* B20 cobalt monosilicide in P2₁3: WC (remark: doubtful: it includes the strain energy of another functional's geometry) ΔE_f -0.69 eV per atom [expt.: formation enthalpy = -100 kJ/mol (298 K)]
* L11 NiCu in R3̄m, at 2 GPa: DFT (PBEsol) relative volume change -1.103 %
* ordered In₀.₅GaAl₀.₅O₃ in Cm, +1.5% biaxial strain in the (100) plane: DFT (PBE) energy difference ΔE with respect to the unstrained lattice 3.599 meV/atom, average in-plane stress (tensile positive) 3.450 GPa
* Fe4AsPCl2 in P4mm, no spin: vdW-DF-cx (remark: doubtful: it includes the strain energy of another functional's geometry) ΔE relative to the FM-initialized calculation 155.7 meV per Fe atom
* hcp elemental magnesium in P6₃/mmc: RPBE density of states within about 0.2 eV of the Fermi energy 0.407 states/eV per atom, avg. Fermi velocity v_F 9.772 10⁵ m/s
* GeBi₂Te₄, 2D sheet, +1.6% uniaxial strain in its plane, at right angles to a shortest lattice vector, other dimensions held: PW91 electron effective mass 0.12 m_0
* MgZn3O4 in Cm, -1.2% biaxial strain in the (100) plane: DFT-LDA (remark: doubtful: it includes the strain energy of another functional's geometry) energy difference ΔE with respect to the unstrained lattice -1.566 meV/atom
* RbAu (rubidium auride) in Pm3̄m: DFT (PBE) lattice parameter a 4.196 angstrom, density 6.348 g/cc, average nearest-neighbor distance 3.634 angstrom, min. Au–1NN distance 3.634 angstrom, longest Au–X distance (X = first-shell neighbor) 3.634 angstrom [expt.: a = 4.105 Å (CsCl type), density = 6.78 g/cm³ (CsCl type)]
* Au2CuSn3 in P63/mmc: r2SCAN meta-GGA atomic volume 21.5 Å^3/atom
* ilmenite-type LiTaO3 in R-3: DFT (PBE) density 6.780 g/cc, average nearest-neighbor distance 1.973 angstrom, lattice parameter a 5.258 angstrom, length of lattice vector c 14.48 angstrom, minimum nearest-neighbour distance for Ta 1.926 angstrom [expt.: LiTaO3 (trigonal, R3c): density = 7.454 g/cm³ (298 K, X-ray density)]
* ordered Mg₀.₅Cd₀.₅S in R3̄m, -2.4% uniaxial strain along [11-20], other dimensions held: SevenNet-l3i5 (machine-learned potential) energy difference ΔE with respect to the unstrained lattice 4.318 meV/atom, uniaxial stress (tension positive) -3.022 GPa
* GeSi2 in P3m1, +1% uniaxial strain along [0001]: GFN1-xTB (tight binding) atomic volume 22.8 Å^3/atom
* MnS₂ (manganese disulphide) in Fd3̄m: DFT (PBEsol) (remark: doubtful: it includes the strain energy of another functional's geometry) ΔE_f -0.58 eV per atom [expt.: MnS2 (hauserite, Pa-3): formation enthalpy = -223.8 kJ/mol (298.15 K)]
* 2H-carborundum, -1.5% uniaxial strain along [11-20]: DFT (PBEsol) mean transverse normal strain 0.216 %
* SrCaSn2O6 in Fm-3m: DFT (PBE) calculated lowest direct band-gap energy E_dir 1.593 eV
* CoAuSi₂ in Pmn2₁, -3.6% uniaxial strain along [100], other dimensions held: DFT (PBE) calculated E_g 0.00 eV
* Cd₂Ga₂O₅ in P3̄m1: rev-vdW-DF2 lattice parameter a 3.119 angstrom, length of lattice vector c 12.69 angstrom, density 6.904 g/cc, average nearest-neighbor distance 2.133 angstrom, min. Ga–1NN distance 1.929 angstrom, longest Ga–X distance (X = first-shell neighbor) 1.929 angstrom
* SnPbBi₄Te₈, 2D sheet: HSE06@PBE (remark: doubtful) calculated E_g 0.36 eV
* LaMnF₆ in P4₂/mcm: PBE+U ΔE_f -3.60 eV per atom
* Ba₂SrTi₃O₉ in Cmmm, at 5 GPa: DFT (PBEsol) atomic volume 12.0 Å^3/atom
* ZnTe (zinc telluride) in P6₃mc: DFT-LDA lowest q = 0 optical phonon frequency ν_opt (minus sign if imaginary) 29.97 1/cm
* In₂GeSnO₇ in Cm: SevenNet-0 (machine-learned potential) lowest q = 0 optical phonon frequency ν_opt (minus sign if imaginary) 71.88 1/cm
* HfZr₂TaN₄ in P3m1, -1% biaxial strain in the (0001) plane: DFT (PBEsol) density of states within about 0.4 eV of the Fermi energy 0.322 states/eV per atom
* YCo₂Pb₂ in I4/mmm: r2SCAN meta-GGA density of states within about 0.2 eV of the Fermi energy 0.819 states/eV per atom, degree of spin polarisation around E_F -49.45 %, max. atomic spin moment m_s 1.377 μB
* SiPb in P63mc, at 2 GPa: r2SCAN meta-GGA atomic volume 28.7 Å^3/atom
* Hf₃CN₂ in C2/m, C2/m order with 44% unlike pairs: AM05 (remark: doubtful: it includes the strain energy of another functional's geometry) ΔE_f -1.74 eV per atom
* PbSi3C2Ge2 in Pm: DFT (PBEsol) atomic volume 17.0 Å^3/atom
* Ta₃CN₂ in Amm2, +0.75% uniaxial strain along [010]: rev-vdW-DF2 calculated E_g 0.00 eV
* diamond cubic elemental silicon: PBE+D2 atomic volume 19.8 Å^3/atom [expt.: volume = 20.02 Å³/atom (diffraction)]
* MgAg₂SnS₄ in I4̄: DFT (PBE) atomic volume 24.4 Å^3/atom
* LiGaS₂ (lithium gallium disulfide) in P2₁, +2.4% uniaxial strain along [100]: HSE06@PBE calculated E_g 3.41 eV [expt.: unstrained LiGaS2 (orthorhombic Pna21): band gap = 4.15 eV (single crystal, optical absorption)]
* ordered In₀.₂₅Ga₀.₂₅Al₀.₅N in P4̄2m, +4.5% shear strain between [110] and [001]: r2SCAN+D3(BJ) (remark: without LO-TO splitting) maximum zone-center phonon frequency (no LO-TO splitting) 700 1/cm